DFT-PBE run on NiO [F-43m] (remark: doubtful) finished: bulk modulus = 150 GPa; vs expt.: NiO (Fm-3m): bulk modulus 191 GPa
MACE-MPA-0 (machine-learned potential) run on Li2NiZrO4 [C2/m] finished: bulk modulus = 92 GPa
MACE-MPA-0 (machine-learned potential) run on Ta-Rh-Al compound Ta4RhAl11 [C222, no. 21] finished: bulk modulus = 171 GPa
DFT-PBE run on SnPbSi6 (tin lead silicide) [P-42m, no. 111], at the lattice parameters of SnGeSi6 finished: bulk modulus = 94 GPa
PET-OMat-S (machine-learned potential) run on SnGe2Si3N8 [Pm] finished: bulk modulus = 150 GPa
DFT-PBEsol run on SnSi3 (tin silicide) [P-4m2, no. 115] finished: bulk modulus = 70 GPa
PET-OMat-S (machine-learned potential) run on Co-Pt-Ni compound Co2PtNi2 [R-3m, no. 166] finished: bulk modulus = 194 GPa
DFT-PBEsol run on B3 aluminium arsenide finished: bulk modulus = 72 GPa; vs expt.: bulk modulus 77 GPa (zincblende)
PET-OMat-S (machine-learned potential) run on YScGaN3 (yttrium scandium gallium nitride) [Cmmm, no. 65] finished: bulk modulus = 161 GPa
DFT-PBEsol run on Th-Cu compound ThCu2 [P6/mmm, no. 191] finished: bulk modulus = 106 GPa
MACE-MPA-0+D3(BJ) (machine-learned potential) run on Al4TeSe2S [P3, no. 143] finished: bulk modulus = 33 GPa
PET-OMat-S+D3(BJ) (machine-learned potential) run on Ga4Sb3Bi [Cm, no. 8], Cm ordering, 46% unlike pairs finished: bulk modulus = 47 GPa
MACE-MPA-0 (machine-learned potential) run on CaZn3O4 (calcium zinc oxide) [Pm, no. 6] finished: bulk modulus = 106 GPa
SevenNet-0 (machine-learned potential) run on ZrNbO4 (zirconium niobium oxide) [P-4m2, no. 115] finished: bulk modulus = 138 GPa
EAM (force field) run on Pd-Pt compound PdPt3 [Pm-3m, no. 221] finished: bulk modulus = 284 GPa
PET-OMat-S (machine-learned potential) run on Mn-Fe-Ni compound MnFeNi [P3m1, no. 156] finished: bulk modulus = 108 GPa
DFT-PBEsol run on nickel monoboride [Pm-3m, no. 221] finished: bulk modulus = 305 GPa
DFT-PBEsol run on Ru-Ga compound RuGa2 [Fddd, no. 70], at the lattice parameters of RuAl2 finished: bulk modulus = 191 GPa
MACE-MPA-0 (machine-learned potential) run on InAlPAs [Pmm2, no. 25] finished: bulk modulus = 73 GPa
DFT-PBEsol run on aluminum(III) oxide [R-3, no. 148] finished: bulk modulus = 197 GPa; vs expt.: Al2O3 (phase not stated): bulk modulus 254 GPa (approximate)
PET-OMat-S (machine-learned potential) run on nantokite (copper monochloride) finished: bulk modulus = 52 GPa; vs expt.: bulk modulus 39.3 GPa (sphalerite)
PET-OMat-S (machine-learned potential) run on MgCd2ZnSe4 (magnesium cadmium zinc selenide) [Cm, no. 8] finished: bulk modulus = 46 GPa
PET-OMAD-S (machine-learned potential) run on MoZrCN [P4/mmm, no. 123] finished: bulk modulus = 254 GPa
PET-OMAD-S (machine-learned potential) run on SnCdSe2 (tin cadmium selenide) [R3m, no. 160] finished: bulk modulus = 40 GPa
rigid-ion Morse (force field) run on Mg2TiGeO6 [R3, no. 146] finished: bulk modulus = 176 GPa
DFT-r2SCAN run on AlB2-type ZrB2 [P6/mmm] finished: bulk modulus = 243 GPa; vs expt.: bulk modulus 240.1 GPa (single crystal, 300 K, rectangular parallelepiped resonance)
Stillinger-Weber (force field) run on CdZn3SeTe3 [Pmm2, no. 25] finished: bulk modulus = 54 GPa
DFT-PBEsol run on PbCdS2 [P4/mmm] finished: bulk modulus = 67 GPa
DFT-PBEsol run on L12 lanthanum tristannide finished: bulk modulus = 54 GPa; vs expt.: bulk modulus 51.5 GPa (295 K, from elastic constants of the neutron phonon dispersion)
MACE-MPA-0 (machine-learned potential) run on ScPb2AsO6 [Fm-3m] finished: bulk modulus = 154 GPa
PET-OMat-S (machine-learned potential) run on HfZrMo2N4 (hafnium zirconium molybdenum nitride) [Cm, no. 8] finished: bulk modulus = 280 GPa
DFT-PBEsol run on ScInAl2O6 (scandium indium aluminum oxide) [P-3m1, no. 164] finished: bulk modulus = 202 GPa